## LaGeO2Br [I4mm, No. 107]
r²SCAN results
directionally averaged hole effective mass (harmonic mean): 1.477 m₀

## Bi4Ge3O12 [I4/mmm], +4.5% uniaxial strain along [110]
SCAN results
median optical transition energy E_med: 6.623 eV

## Ba2Sb2O7 [C2/m]
PBEsol results
formation energy from the elements: -1.99 eV/atom

## CaAl2As2 [R-3m, No. 166], sheared by +3.6% between the [1-100] and [11-20] axes
r²SCAN results
theoretical energy gap: 0.33 eV

## La2ZrN2Se2 [I4/mmm]
r²SCAN results
directionally averaged hole effective mass (harmonic mean): 0.362 m₀

## SmSb2O4Cl [P4/mmm, No. 123]
SevenNet-l3i5 (machine-learned potential) results
V/N: 16.4 Å³ per atom

## RuCo2Ni2Si10 [R3m, No. 160]
r²SCAN results
V/N: 13.1 Å³ per atom

## Ag3HfF7 [Cm, No. 8]
r²SCAN results
formation energy from the elements: -2.54 eV/atom

## La4AgAuSi4 [Cm]
PET-OMAD-S (machine-learned potential) results
V/N: 23.0 Å³ per atom

## Ni3Pt4Cu [P4/mmm, No. 123]
HSE06 results
theoretical energy gap: 0.00 eV

## SrAuO2 [R-3m, No. 166]
HSE06 results
remark: without LO-TO splitting
ω_max(Γ): 687 cm⁻¹

## C7H5F2NO [P21, No. 4], under 4 GPa pressure
r2SCAN+D3(BJ) results
longest F–X distance (X = first-shell neighbor): 1.343 Å
ΔV/V: -15.52 %

## ThCr2Si2-type BaRu2As2
PBEsol results
theoretical energy gap: 0.00 eV
experimental value: band gap = 0 eV (a metal, no gap)

## TlLiIrCl6 [P312, No. 149]
LDA results
D(E) averaged from about 0.2 eV below to about 0.2 eV above EF: 0.664 states/eV per atom

## natrochalcite-type RbH3Cu2S2O10
r²SCAN results
remark: not the ground state
largest atomic spin magnetic moment: 0.706 μ_B

## Pd2AgCu3 [P4/mmm, No. 123]
OFR2 results
D(E) averaged from about 0.4 eV below to about 0.4 eV above EF: 0.338 states/eV per atom

## Ta2AlC MAX phase
LDA results
remark: doubtful: it includes the strain energy of another functional's geometry
formation energy from the elements: -0.59 eV/atom

## HgGaSSe [P63mc, No. 186], constrained to the InGaSSe lattice
r2SCAN+D3(BJ) results
theoretical energy gap: 0.00 eV

## Gd2Pd6In [P-3m1, No. 164]
PBEsol results
net magnetization: 1.57 μB per atom

## BaCaNH [P63mc, No. 186], uniaxial ε_[0001] = +2.4%, ε⊥ = 0
TM results
theoretical energy gap: 1.67 eV

## In2Al4As5Bi [P3m1, No. 156], (0001) in-plane biaxial strain of -0.75%
r²SCAN results
strain energy: 1.344 meV per atom
average in-plane stress (tensile positive): -1.097 GPa

## Co3Ga2B2 [Cmmm]
r²SCAN results
bulk modulus B0: 199 GPa

## PuB12 [Fm-3m, No. 225]
HSE06 results
D(E) averaged from about 0.4 eV below to about 0.4 eV above EF: 0.102 states/eV per atom
spin polarization around the Fermi energy: 13.94 %
largest atomic spin magnetic moment: 4.299 μ_B

## NbW4Mo5 [P4/mmm]
vdW-DF2 results
remark: doubtful
D(E) averaged from about 0.2 eV below to about 0.2 eV above EF: 0.604 states/eV per atom

## Na4SnP2 [R-3m]
r²SCAN results
formation energy from the elements: -0.27 eV/atom

## RhCo3N [Pm-3m]
PET-OMat-S (machine-learned potential) results
bulk modulus B0: 198 GPa

## Hf2OCl5 [I4/mmm]
HSE06 results
D(E) averaged from about 0.2 eV below to about 0.2 eV above EF: 0.246 states/eV per atom

## Ta4CrW3N4 [I4mm], +3% biaxial strain in the (001) plane
MACE-MPA-0 (machine-learned potential) results
strain energy: 31.96 meV per atom
average in-plane stress (tensile positive): 13.44 GPa

## CO2 [R-3m, No. 166]
LDA results
V/N: 11.7 Å³ per atom
experimental value: CO2 (Pa-3): volume = 14.82 Å³/atom (150 K, diffraction)

## U2Ni2In [P4/mbm, No. 127], (001) in-plane biaxial strain of +1.6%
LDA results
D(E) averaged from about 0.2 eV below to about 0.2 eV above EF: 2.340 states/eV per atom
spin polarization around the Fermi energy: 69.13 %
largest atomic spin magnetic moment: 0.910 μ_B

## Ta2Co2AlAs [I-42d, No. 122]
SevenNet-0 (machine-learned potential) results
V/N: 15.7 Å³ per atom

## NaCaAs [F-43m, No. 216], constrained to the NaCaP lattice
HSE06 results
average nearest-neighbor distance ⟨dNN⟩: 2.930 Å
average As-site bond length (8 nearest neighbors): 2.930 Å